First-principles data

GGA-PBEsol predicts that Bi3TeSe3 (P21/m) has a cell volume per atom of 32 Å³ per atom.
PET-OMat-S (machine-learned potential) predicts that Au$_{6}$Ag$_{5}$Ge (Immm) has a cell volume per atom of 18 Å³ per atom.
r2SCAN+D3(BJ)-ATM predicts that TiAl (Pmma) has a cell volume per atom of 16 Å³ per atom.
MACE-MPA-0 (machine-learned potential) gives InGaTe (P3m1) a cell volume per atom of 28 Å³ per atom.
r2SCAN+rVV10 predicts that Sc$_{6}$Co$_{3}$As$_{2}$P (C2) has a cell volume per atom of 17 Å³ per atom.
MACE-MPA-0 (machine-learned potential) gives palmierite-type Ba$_{3}$Nb$_{2}$O$_{8}$ (R$\bar{3}$m) a cell volume per atom of 18 Å³ per atom. Experimentally, it has a volume of 17.29 Å³/atom (diffraction).
GGA-PBEsol gives CuPSe (Pnma) a cell volume per atom of 19 Å³ per atom.
GGA-PBEsol gives Ti$_{2}$TaNbO$_{8}$ (Immm) (remark: doubtful) a cell volume per atom of 11 Å³ per atom.
GGA-PBEsol predicts that Ga$_{4}$Al$_{2}$PBi$_{5}$ (R3) has a cell volume per atom of 29 Å³ per atom.
r2SCAN+D3(BJ) gives Ge3AsP2 (C2/m) a cell volume per atom of 22 Å³ per atom.
SevenNet-l3i5+D3(BJ) (machine-learned potential) gives ordered Sn$_{0.5}$Ge$_{0.5}$O$_{2}$ (I4$_{1}$md) a cell volume per atom of 11 Å³ per atom.
HSE gives CaAg$_{2}$SnS$_{4}$ (I$\bar{4}$2m) a cell volume per atom of 26 Å³ per atom.
r²SCAN gives Ni$_{3}$Cu$_{7}$ (C2/m) a cell volume per atom of 11 Å³ per atom.
r²SCAN gives Zn3P2O8 (P-1) a cell volume per atom of 11 Å³ per atom. When Zn3P2O8 (C2/c) is measured, the volume is 12.80 Å³/atom (diffraction).
r²SCAN predicts that Au$_{3}$AgIn$_{3}$Sn (Pmm2) has a cell volume per atom of 21 Å³ per atom.
PBEsol0 predicts that Be2SnSiSb4 (I-4, No. 82) has a cell volume per atom of 25 Å³ per atom.
MACE-MPA-0 (machine-learned potential) predicts that ScAsTe (Pnma) has a cell volume per atom of 23 Å³ per atom.
GGA-PBEsol gives Pd$_{2}$AuCu$_{2}$ (C2/m) a cell volume per atom of 14 Å³ per atom.
vdW-DF2 predicts that Ag$_{3}$SnSb (P2$_{1}$/m) has a cell volume per atom of 25 Å³ per atom.
HSE predicts that ZnTa2O6 (P42/mnm) has a cell volume per atom of 12 Å³ per atom. In experiments on ZnTa2O6 (Pbcn), the volume is 11.32 Å³/atom (diffraction).
MACE-MPA-0 (machine-learned potential) predicts that Mg4Ni2PdCu (C2/m) has a cell volume per atom of 15 Å³ per atom.
MACE-MPA-0 (machine-learned potential) gives MoWNi$_{6}$Ga$_{4}$ (I4/mmm) a cell volume per atom of 13 Å³ per atom.
GGA-PBEsol predicts that MgPt$_{2}$Al (I4/mmm) has a cell volume per atom of 15 Å³ per atom.
GGA-PBEsol predicts that AgHg$_{2}$InSeS$_{3}$ (Cm) has a cell volume per atom of 25 Å³ per atom.
EAM (force field) gives Fe$_{2}$PtAu (P4/mmm) a cell volume per atom of 14 Å³ per atom.
PET-OMAD-S+D3(BJ) (machine-learned potential) gives AgSbSe (Pnma) a cell volume per atom of 27 Å³ per atom.
r2SCAN+D4 gives Ba$_{2}$AgSbO$_{6}$ (I4/m) a cell volume per atom of 14 Å³ per atom.
GGA-PBEsol gives Ag$_{2}$Te$_{2}$Se (C2/m) a cell volume per atom of 25 Å³ per atom.
GGA-PBEsol gives Co$_{3}$Si$_{2}$Ge$_{2}$ (Cm) a cell volume per atom of 13 Å³ per atom.
HSE gives Fr$_{4}$HfTe$_{4}$ (Fmm2) a cell volume per atom of 54 Å³ per atom.
PET-OMAD-S (machine-learned potential) gives vacancy-ordered double perovskite Rb2HfCl6 (Fm-3m) a cell volume per atom of 29 Å³ per atom.
GGA-PBEsol predicts that AuSn$_{2}$ (C2/c) has a cell volume per atom of 23 Å³ per atom. As measured, AuSn2 (Pbca) has a volume of 23.88 Å³/atom (diffraction).